Calculated properties

| Formula | Symmetry | System | Functional | Remark | V/N [Å³/atom] | experiment |
|---|---|---|---|---|---|---|
| rhombohedral Pb$_3$Sn$_2$SSe$_4$ | R3m | - | PET-OMat-S (machine-learned potential) | - | 28.5 | - |
| AgBC4N4 | P-43m | - | GAM | - | 20.0 | - |
| MnV | Pm-3m | - | DFT-r2SCAN | - | 11.7 | volume 12.19 Å³/atom (diffraction) |
| monoclinic Cs$_2$CaCu$_2$S$_4$ | C2/m | - | DFT-PBEsol | - | 24.5 | - |
| PdCu4 | C2/m | - | DFT-r2SCAN | - | 12.3 | PdCu4 (P42/m): volume 12.44 Å³/atom (diffraction) |
| orthorhombic MoAsP | Pca2$_1$ | - | DFT-r2SCAN | - | 15.9 | - |
| cubic YWF$_6$ | Fm-3m | under biaxial strain of -0.5% in the (001) plane | DFT-PBEsol | - | 18.1 | - |
| rhombohedral TaNb$_5$N$_6$ | R3 | - | PET-OMat-S (machine-learned potential) | - | 13.4 | - |
| tetragonal FeIr$_4$AgGa$_2$ | P4/mmm | - | MACE-MPA-0 (machine-learned potential) | doubtful: it relaxed to a cell whose proportions differ from the given one's by over 8% | 14.6 | - |
| cubic Cu$_4$I$_3$Cl | P-43m | under biaxial strain of -1.5% in the (001) plane | DFT-PBEsol | - | 24.0 | - |
| monoclinic Sr$_4$ZnCdO$_6$ | C2/m | at 6 GPa | DFT-PBEsol | - | 14.5 | - |
| orthorhombic ZnSnBi$_2$ | Pmmn | +1% strain applied along the [001] axis | DFT-PBEsol | - | 26.6 | - |
| rhombohedral TiRhCoSn | R3m | - | PET-OMat-S (machine-learned potential) | - | 15.2 | - |
| TiV4Mo | F-43m | - | AM05 | - | 14.0 | - |
| hexagonal TiZnAl | P6$_3$/mmc | +2% strain applied along the [1-100] axis | MACE-MPA-0 (machine-learned potential) | - | 15.5 | - |
| hexagonal BaPdSb | P6$_3$/mmc | - | PET-OMat-S (machine-learned potential) | - | 30.7 | - |